Calculated properties

DFT-LDA gives hexagonal Co10CuPd [P-6m2] (remark: doubtful: it includes the strain energy of another functional's geometry) a formation energy of 0.1 eV/atom. DFT-LDA predicts that HfNb2P [Cmcm] (at 5 GPa) has a density of states within about 0.2 eV of the Fermi level of 0.469 states/eV per atom. PET-OMat-S (machine-learned potential) predicts that orthorhombic In2Al2AsSb3 [Fmm2] has a shear modulus (Hill average) of 24.57 GPa, a Young's modulus (Hill average) of 62.52 GPa, a Poisson's ratio (Hill average) of 0.273, a Vickers hardness (empirical estimate) of 3.710 GPa, a longitudinal speed of sound in a polycrystal of 4.049 km/s and a transverse speed of sound in a polycrystal of 2.264 km/s. r2SCAN+rVV10 predicts that hexagonal BaAl2Fe2O7 [P63/m] (at 4.5 gigapascals) (remark: doubtful) has a hole mass (harmonic mean over directions) of 1.849 m_e. RS-DDH gives rhombohedral Li2TaNbO6 [R3] a theoretical smallest direct gap of 5.576 eV. r2SCAN+D3(BJ) predicts that monoclinic C26H12Br4GaS14 [P21/m] ((001) biaxial strain, ε = -0.8%) has a longest distance from Br to its first shell of neighbours of 2.342 Å. DFT (r2SCAN) gives tetragonal MnAl [P4/mmm] (ε_[001] = -0.75%, uniaxial) a net magnetic moment of 1.3 μB/atom. DFT (PBEsol) predicts that triclinic KSeO4 [P-1] has a lattice constant a of 5.299 Å, a lattice constant b of 6.090 Å, a lattice constant c of 7.001 Å, a density of 2.882 g/cm³ and a mean distance to the nearest neighbour of 1.779 Å. HSE06@PBE predicts that monoclinic In2TaNbO8 [P2] ((010) biaxial strain, ε = +1.2%) has a theoretical band gap of 5.2 eV. DFT (r2SCAN) gives rhombohedral PbSn4S5 [R-3m] (ε_[0001] = +2.4%, uniaxial) an energy relative to the unstrained cell of 2.527 meV/atom and a uniaxial stress, positive in tension of 1.406 GPa. MACE-MPA-0 (machine-learned potential) gives trigonal SrTaBiO6 [P312] an elastic constant C44 of 29.14 GPa, a Poisson's ratio (Hill average) of 0.303, a longitudinal speed of sound in a polycrystal of 4.309 km/s, a transverse speed of sound in a polycrystal of 2.292 km/s and an elastic Debye temperature of 303.2 K. SevenNet-0 (machine-learned potential) predicts that cubic TaNi7 [Fm-3m] (ε_[110] = +3%, uniaxial) has a volume of 12 Å³/atom. DFT (PBEsol) predicts that triclinic Cd6TeSe5 [P1] has a volume of 26 Å³/atom. DFT (PBEsol) gives BeO2 [Pa-3] a formation energy of -1.5 eV/atom. rev-vdW-DF2 predicts that trigonal Ti2VS2Se4 [P3m1] has a net magnetic moment of 0.1 μB/atom. MACE-MPA-0 (machine-learned potential) gives MgTiN2 [I-42d] a volume of 13 Å³/atom. DD-RSH-CAM gives monoclinic ordered MgSe0.5Te0.5 [Cm] (ordered variant in Cm) a theoretical band gap of 3.3 eV. PET-MAD-S 1.6 (machine-learned potential) gives GeSb3 [R-3m] a formation energy of 0.1 eV/atom. PBEsol+D3(BJ) predicts that monoclinic C4H4O2 [P21] (at 1 gigapascals) has a mean electron effective mass of 1.77 m_e. MN15-L gives inverse perovskite Sc3InN a density of states within about 0.2 eV of the Fermi level of 0.470 states/eV per atom. HSE06+D3(BJ) gives C10H14N4O3 [P-1] a theoretical band gap of 3.6 eV. DFT (PBEsol) gives Ti3Re8Al [P3m1] (-1.5% biaxial strain in the (0001) plane) a volume of 16 Å³/atom. r2SCAN+D3(BJ) predicts that rhombohedral VTe2 [R3m] (at 1 gigapascals) has a density of states within about 0.2 eV of the Fermi level of 0.283 states/eV per atom, a mean Fermi velocity of 2.027 10⁵ m/s, a spin polarisation near the Fermi level of 57.54 % and a largest spin moment on one atom of 1.186 μB. DFT (PBEsol) gives orthorhombic Ce2Au2O2TeS [Imma] a formation energy of -1.8 eV/atom. SevenNet-0 (machine-learned potential) gives hexagonal ordered Cs2.5K0.5As [P-6m2] a bulk modulus of 10 GPa. RPA@PBEsol gives orthorhombic CaMn2C2 [Fddd] (ferromagnetic order) (remark: doubtful: it includes the strain energy of another functional's geometry) a formation energy of -0.1 eV/atom. hybrid DFT (HSE06) predicts that LaRuPbSi [P21/m] (+1% uniaxial strain along [010]) has a density of states within about 0.2 eV of the Fermi level of 0.289 states/eV per atom, an energy relative to the unstrained cell of 0.793 meV/atom and a uniaxial stress, positive in tension of 1.335 GPa. rMS-RPBEl predicts that Mg2Ag3PdAl4 [P1] (+2.4% uniaxial strain along [100], other dimensions held) has a density of states within about 0.2 eV of the Fermi level of 0.290 states/eV per atom. MACE-MPA-0 (machine-learned potential) predicts that NiPd2Fe [P4/mmm] has a shear modulus (Hill average) of 78.70 GPa, a Young's modulus (Hill average) of 204.8 GPa, an elastic constant C11 of 252.3 GPa, an elastic constant C12 of 137.8 GPa, an elastic constant C13 of 141.0 GPa and an elastic constant C33 of 208.9 GPa. DFT (PBEsol) predicts that orthorhombic FeCoNi [Pnma] has a volume of 11 Å³/atom. MACE-MPA-0 (machine-learned potential) gives orthorhombic Ca2RuO4 [Cmce] (at 16 gigapascals) a volume of 12 Å³/atom. In experiments on Ca2RuO4 (Pbca) at ambient pressure, the volume is 12.69 Å³/atom (diffraction). PET-MAD-S 1.6+D3(BJ) (machine-learned potential) predicts that hexagonal RbPbAs [P63mc] (remark: without LO-TO splitting) has a highest zone-center phonon frequency of 182 cm-1.